Simulation summary

crystal	symmetry	system	functional	remark	result	measured
Mg3Y3AuCu2	P-62m	(10-10) surface, 6.4 Å film	DFT-PBEsol	-	surface energy 1.28 J/m2	-
TaZn8	I4/mmm	(100)-oriented surface, 4.1 Å thick film	WC	doubtful: it includes the strain energy of another functional's geometry	surface energy 1.68 J/m2	-
tetragonal VIr	-	Al_Ir defect, 1 out of 16	DFT-PBEsol	-	density of states within about 0.4 eV of the Fermi level 0.961 states/eV per atom	-
PtAgBi6	R-3	(11-20)-oriented surface, 3.5 Å thick film	DFT-HSE06	doubtful: it includes the strain energy of another functional's geometry	surface energy 0.39 J/m2	-
CdZn2S3	R3m	Ga_Zn defect (site 1 of 2), 1 out of 8	PET-OMat-S (machine-learned potential)	-	substitution energy 1.03 eV	-
CuNbO3	P-1	(010) surface, 18.0 Å film	DFT-PBEsol	-	surface energy 0.72 J/m2	-
Pd2In	Pnma	(001)-oriented surface, 8.2 Å thick film	HSE12s	-	density of states within about 0.2 eV of the Fermi level 0.278 states/eV per atom	-
La2Y3LuO9	P3m1	Li_i⁰ defect, 45 atoms per supercell, pure elements as reference	DFT-PBEsol	-	defect formation energy 1.56 eV	-
Zn3Se2Te	P3m1	Se_Te⁰ defect, 24 atoms/cell	DFT-r2SCAN	-	mean outward shift of the defect site's first shell of neighbours -0.121 Å; largest shift of a host atom 0.139 Å	-
TaIr2	-	(010) slab, thickness ~12 Å, Co replacing the outermost Ir atoms	PBEsol+DMFT	-	largest lasting moment of a d shell in the paramagnet 0.495 μB; largest instantaneous moment of a d shell 1.514 μB; mass enhancement of the quasiparticles 1.386	-
Cs2RuCl6	Fm-3m	(110)-oriented surface, 7.2 Å thick film	DFT-HSE06	-	ionization energy 6.91 eV	-
K2LiGaAs2	Cmce	Zn_Ga defect, 1 out of 4	r2SCANh	-	calculated gap between filled and empty levels 0.000 eV	-
VBiO3	Pnma	(100)-oriented surface, 8.4 Å thick film	DFT-HSE06	doubtful: this k-mesh is coarse for a metal	ionization energy 5.07 eV	-
CaGe2	P-3m1	neutral Ge vacancy (site 3 of 4), 36-atom cell	DFT-r2SCAN	-	mean outward shift of the defect site's first shell of neighbours -0.137 Å; largest shift of a host atom 0.142 Å	-
VH4O2Cl2	C2/m	-	DFT-HSE06	not the ground state	calculated widest gap near the Fermi level 3.834 eV; calculated gap between filled and empty levels 3.834 eV; largest spin moment on one atom 2.423 μB	-
In4GaAl2As7	Cm	Sb substituting for As (site 3 of 7), 1 in 21	PET-MAD-S 1.6 (machine-learned potential)	-	substitution energy 0.56 eV	-
PdAuAl4	-	(101) film, about 14 Å thick ({111} on the underlying cubic axes), with Ga for the outermost Al	HISS	doubtful	density of states within about 0.2 eV of the Fermi level 0.375 states/eV per atom	-
Sr2In2Al	C2/m	-	HSE12	-	density of states within about 0.2 eV of the Fermi level 0.335 states/eV per atom	-
Ba5Ca	Amm2	neutral Ca-on-Ba antisite (site 1 of 5), 36-atom cell	DFT-HSE06	-	density of states within about 0.4 eV of the Fermi level 1.359 states/eV per atom	-
CoAlSi	F-43m	-	vdW-DF3-opt1	-	density of states within about 0.4 eV of the Fermi level 0.645 states/eV per atom	-
Sr6Rh2Ag	P-31m	(11-20)-oriented surface, 11.0 Å thick film	DFT-r2SCAN	-	work function 2.38 eV	-
Sr3Zr2PbO9	P-3m1	-	DD-r2SCANH	-	calculated band gap 5.76 eV	-
RbKAuSb	P21/m	Ca substituting for Rb, 1 in 8	DFT-r2SCAN	doubtful	substitution energy 0.61 eV	-
1T-NbTe2	-	Ti_Nb defect, 1 out of 9	r2SCAN+SOC	doubtful: it includes the strain energy of another functional's geometry	substitution energy -0.94 eV	-
tolbachite (CuCl2)	-	-	r2SCAN+D3(BJ)	-	lattice constant a 6.746 Å; lattice constant b 3.300 Å; lattice constant c 6.487 Å; density 3.521 g/cm³; mean distance to the nearest neighbour 2.277 Å; β of the conventional cell 118.6 °	a = 6.799, b = 3.294, c = 6.772 Å (monoclinic layered, 2.55 K, neutron powder diffraction, on the paper's own axes), density = 3.4 g/cm³ (tolbachite)
NbAu2	P6/mmm	In_Au defect, 1 out of 18	DFT-PBEsol	doubtful	substitution energy 0.76 eV	-
Mg4CdHgSe6	P1	-	DFT-PBEsol	-	energy of mixing from Mg2CdSe3 and Mg2HgSe3 in the Cc structure 0.124 meV/atom	-
AgIn4	I4/mmm	-	DFT (LDA)	doubtful	density of states within about 0.4 eV of the Fermi level 0.404 states/eV per atom	-
Sr4Ca2Pt3Li3	P1	-	DFT-HSE06	-	volume 31.6 Å³/atom	-
Zr4PdAg	P4/mmm	Va_Zr⁰ defect (12-fold site), 24 atoms per supercell, pure elements as reference	MS-B86bl	doubtful: it includes the strain energy of another functional's geometry	defect formation energy 3.07 eV	-
MnCo3	I4/mmm	(100)-oriented surface, 8.6 Å thick film	DFT-PBEsol	doubtful	net moment 1.25 μB/atom	-
palmierite-type Sr3V2O8	-	Lu_Sr defect (10-fold site), 1 out of 6	MS0	-	net spin moment of the cell 1 μB; largest spin moment on one atom 0.941 μB	-